DFT (r2SCAN) gives SnWO₄ (space group P2₁/c) a volume of 14.3 Å³ per atom. Experiment gives SnWO4 (Pnna) a volume of 13.65 Å³/atom (diffraction). r2SCAN, quasi-harmonic to first order gives Cd₄BeS₅ (space group I-4) a mean linear thermal expansion at 300 K by r2SCAN of 5.6 10⁻⁶/K, a mean linear thermal expansion from 300 to 1000 K by r2SCAN of 6.6 10⁻⁶/K, a mean Grüneisen parameter at 300 K by r2SCAN of 0.67 and a thermal pressure coefficient at 300 K by r2SCAN of 1.10 MPa/K. DFT (r2SCAN) predicts that Pb₂O₃ (space group R-3c) has a computed band gap of 0.00 eV. hybrid DFT (HSE06) predicts that K₂(NO₃)(N₃) (space group Pmc2₁) has a computed least direct gap of 3.43 eV. DFT (r2SCAN) predicts that Fe₃RuB₁₆ (space group P2/m) has a bulk modulus of 280 GPa. DFT (r2SCAN) gives the (011) face of Fr₂Si₄O₉ (space group P-1) an ionization potential of 4.43 eV. DFT (r2SCAN) predicts that LiLa₂Mg₃ (space group R-3m) has a bulk modulus of 33 GPa. DFT (r2SCAN) predicts that RbBiO₃ (space group Pn-3) has a volume of 17.6 Å³ per atom. r2SCAN with independent particles and HSE06's gap, where absorption reaches 1 per μm predicts that La₃AlTiTe₇ (space group P6₃) has a photon energy at which absorption reaches 1 per μm of 1.31 eV. DFT (r2SCAN) predicts that the (311) face of VSi₂ (space group Fddd) has a work function of 4.43 eV. When VSi2 (P6422) is measured, the work function is 4.63 eV (photoemission in ultrahigh vacuum). DFT (r2SCAN) predicts that double perovskite Cs₂NaBiF₆ has a strongest infrared line of 290 cm⁻¹, a strength of the strongest infrared line of 1474 km/mol per formula unit, a strength per volume of all the infrared lines of 11.27 km/mol per Å³, a share of the strongest infrared line in the strength of all of 68 % and a highest vibration at Γ, without the longitudinal shift of 452 cm⁻¹. r2SCAN+U gives Li2NiO2 (space group P-3m1) a net magnetic moment of 0.00 μB per atom. DFT (r2SCAN) gives Rb₂KBa₂W₂O₈(AsO₄) (space group P-1) (remark: without LO-TO splitting) a highest zone-center phonon frequency of 948 cm⁻¹. DFT (r2SCAN) gives Zn₄Sn₃O₁₀ (space group Pmn2₁) a bulk modulus of 169 GPa. r2SCAN+rVV10 gives MgBe₄TeSe₄ (space group I-4) a volume of 19.7 Å³ per atom. DFT (r2SCAN) gives AuAlS₂ (space group I-42d) a density of 5.74 g/cm³, an energy above competing phases of 146 meV/atom and a cohesive energy of 3.94 eV/atom.